Computed values

CuW (space group P4/nmm) | MS2 | V/N: 13.7 Å^3/atom
CoRu (space group Pm), (001) plane strained biaxially by -0.75% | SevenNet-l3i5 (machine-learned potential) | V/N: 12.3 Å^3/atom
BaCaTi2O6 (space group P4/mmm), -0.5% uniaxial strain along [110] | PBEsol | V/N: 11.9 Å^3/atom
Ruddlesden–Popper Ba3O7Sn2 | AM05 | V/N: 15.7 Å^3/atom
Al3As2Ga3N4 (space group Pmm2) | BLYP | V/N: 15.4 Å^3/atom
CaCdMnO4 (space group I4mm) | SevenNet-l3i5 (machine-learned potential) | V/N: 12.0 Å^3/atom
W2MnC2 (space group P4/mbm) | PBE | V/N: 10.4 Å^3/atom
CoNb2Ru3Ti2 (space group Fmmm) | PBEsol (remark: doubtful) | V/N: 14.5 Å^3/atom
Cd2Mg2SeTe3 (space group Cm), uniaxial strain ∥ [001]: +1.6% | r²SCAN | V/N: 32.8 Å^3/atom
Ge2SiSn (space group P-4m2) | LAK | V/N: 26.0 Å^3/atom
B2 MnRh | PBE (remark: not the ground state) | V/N: 14.0 Å^3/atom; vs measured: volume 14.20 Å³/atom (diffraction)
Lu4PtAuAg2 (space group R-3m) | PBEsol | V/N: 20.6 Å^3/atom
antifluorite CMg2 | PBEsol | V/N: 13.3 Å^3/atom
21R-CSi, (0001) plane strained biaxially by -0.8% | PET-MAD-S 1.6 (machine-learned potential) | V/N: 10.2 Å^3/atom; vs measured: unstrained CSi (P3m1): volume 10.34 Å³/atom (diffraction)
AgScO2 (space group P63/mmc) | PET-OMAD-S (machine-learned potential) | V/N: 13.5 Å^3/atom
Ag5PdSn2 (space group Pm) | r²SCAN | V/N: 18.2 Å^3/atom
cubic BaO3Zr (space group Pm-3m) | PW91 | V/N: 15.1 Å^3/atom; vs measured: volume 14.73 Å³/atom (diffraction)
Co3GePtSi3 (space group Pm) | MACE-MPA-0 (machine-learned potential) | V/N: 13.0 Å^3/atom
HfNi6Ta (space group P-6m2) | MACE-MPA-0 (machine-learned potential) | V/N: 12.6 Å^3/atom
MgY2O4 (space group I4/mmm), at 2 GPa | PET-OMat-S (machine-learned potential) | V/N: 12.1 Å^3/atom
ScNaF4 (space group R-3m), +1.6% uniaxial strain along [0001] | PBEsol | V/N: 12.2 Å^3/atom; vs measured: unstrained ScNaF4 (P31): volume 12.50 Å³/atom (293 K, diffraction)
CrF6FeNa2 (space group C2/m), (001) plane strained biaxially by -1% | PBE | V/N: 12.3 Å^3/atom
TeY (space group F-43m) | r²SCAN | V/N: 40.1 Å^3/atom; vs measured: TeY (Fm-3m): volume 28.57 Å³/atom (diffraction)
Co4GaGe3 (space group R3) | CHGNet 0.3.0 (machine-learned potential) | V/N: 12.5 Å^3/atom
B2CoMnPt2 (space group Cm) | PBEsol | V/N: 10.6 Å^3/atom
Cs2F6Ti (space group P-3m1) | LDA | V/N: 16.7 Å^3/atom; vs measured: volume 18.59 Å³/atom (295 K, diffraction)
LiNbO3 (space group C2/m) | vdW-DF-cx | V/N: 11.9 Å^3/atom; vs measured: LiNbO3 (R3c): volume 10.63 Å³/atom (293 K, diffraction)
LiScTe2 (space group R3m) | PBEsol | V/N: 32.6 Å^3/atom
GeSb8Si3Zn4 (space group P-4) | LDA | V/N: 26.8 Å^3/atom
Be2CdGe2 (space group P4/nmm) | PBE | V/N: 15.9 Å^3/atom
AlBN2 (space group P3m1), at 16 GPa | PET-OMat-S+D3(BJ) (machine-learned potential) | V/N: 7.7 Å^3/atom
MgCdGe2O4 (space group P4mm) | rev-vdW-DF2 | V/N: 13.8 Å^3/atom